{"compound": "tetragonal Pt4Cu3Al", "space_group": "I4/mmm", "method": "r2SCAN meta-GGA", "volume [Å³ per atom]": 13.6}
{"compound": "monoclinic PdPtB", "space_group": "Cm", "method": "r2SCAN meta-GGA", "volume [Å³ per atom]": 12.9}
{"compound": "Y2C electride", "space_group": "R-3m", "system": "+1.5% biaxial strain in the (10-10) plane", "method": "DFT (PBEsol)", "volume [Å³ per atom]": 22.8, "experiment": "unstrained Y2C (R-3m): volume 22.71 Å³/atom (diffraction)"}
{"compound": "trigonal Sr3Pb3N2Bi2", "space_group": "P-3m1", "method": "r2SCAN meta-GGA", "volume [Å³ per atom]": 28.3}
{"compound": "P2S2Se", "space_group": "Immm", "method": "PET-OMat-S (machine-learned potential)", "volume [Å³ per atom]": 19.0}
{"compound": "orthorhombic AuTaNbSb3", "space_group": "I2_12_12_1", "method": "r2SCAN meta-GGA", "volume [Å³ per atom]": 20.9}
{"compound": "monoclinic Ni4Cu3In3", "space_group": "P2/m", "method": "MS1", "remark": "doubtful: the cell isn't fully relaxed", "volume [Å³ per atom]": 14.9}
{"compound": "tetragonal CrCoPt2", "space_group": "P4/mmm", "system": "under biaxial strain of +3% in the (001) plane", "method": "DFT (PBEsol)", "remark": "doubtful", "volume [Å³ per atom]": 13.6, "experiment": "unstrained CrCoPt2 (P4/mmm): volume 13.66 Å³/atom (diffraction)"}
{"compound": "trigonal TaTi2Se4Te2", "space_group": "P3m1", "system": "under biaxial strain of -2% in the (0001) plane", "method": "rev-vdW-DF2", "volume [Å³ per atom]": 23.6}
{"compound": "rhombohedral MgAl10O16", "space_group": "R3m", "system": "uniaxial strain ∥ [1-100]: -0.8%", "method": "r2SCAN meta-GGA", "volume [Å³ per atom]": 9.2}
{"compound": "tetragonal HfTaO4", "space_group": "P4/nmm", "system": "under an applied pressure of 10 GPa", "method": "r2SCAN meta-GGA", "volume [Å³ per atom]": 10.1}
{"compound": "LiBaH3", "space_group": "Pm-3m", "method": "PET-OMat-S+D3(BJ) (machine-learned potential)", "volume [Å³ per atom]": 12.3}
{"compound": "rhombohedral Pt2Cu3", "space_group": "R-3m", "method": "DFT (PBEsol)", "volume [Å³ per atom]": 13.1}
{"compound": "monoclinic Pd4AuAgSn4", "space_group": "Pm", "method": "r2SCAN+rVV10", "volume [Å³ per atom]": 19.2}
{"compound": "cubic Pt3Mg7", "space_group": "Im-3m", "method": "MACE-MPA-0 (machine-learned potential)", "volume [Å³ per atom]": 20.1}
{"compound": "tetragonal BaIr2B2", "space_group": "I4/mmm", "method": "MS-PBEl", "volume [Å³ per atom]": 17.7}
{"compound": "hexagonal Hf3Ti3CoSeS", "space_group": "P-6", "system": "under biaxial strain of +1.6% in the (0001) plane", "method": "r2SCAN meta-GGA", "volume [Å³ per atom]": 16.6}
{"compound": "tetragonal ZnHg4Se2Te3", "space_group": "I-4m2", "system": "under biaxial strain of +0.5% in the (001) plane", "method": "Stillinger-Weber (force field)", "volume [Å³ per atom]": 30.4}
{"compound": "triclinic BiTl2FeO6", "space_group": "P1", "system": "magnetic configuration: parallel", "method": "SOGGA", "volume [Å³ per atom]": 13.5}
{"compound": "orthorhombic Ta2W3C2N3", "space_group": "Amm2", "system": "under biaxial strain of -4.5% in the (010) plane", "method": "DFT (PBEsol)", "volume [Å³ per atom]": 9.8}
{"compound": "C14H4S12", "space_group": "P-1", "system": "at 4 GPa", "method": "r2SCAN+rVV10", "volume [Å³ per atom]": 12.8, "experiment": "C14H4S12 (P-1) at ambient pressure: volume 15.67 Å³/atom (292 K, diffraction)"}
{"compound": "monoclinic Cs4CdZnSn2", "space_group": "C2/m", "method": "DFT-LDA", "volume [Å³ per atom]": 39.9}
{"compound": "orthorhombic Sn2Pb3Si3", "space_group": "Amm2", "method": "AM05", "volume [Å³ per atom]": 31.5}
{"compound": "theta-TaN", "space_group": "P-6m2", "system": "-1.2% biaxial strain in the (10-10) plane", "method": "vdW-DF3-opt2", "volume [Å³ per atom]": 10.6, "experiment": "unstrained TaN (P-6m2): volume 10.78 Å³/atom (diffraction)"}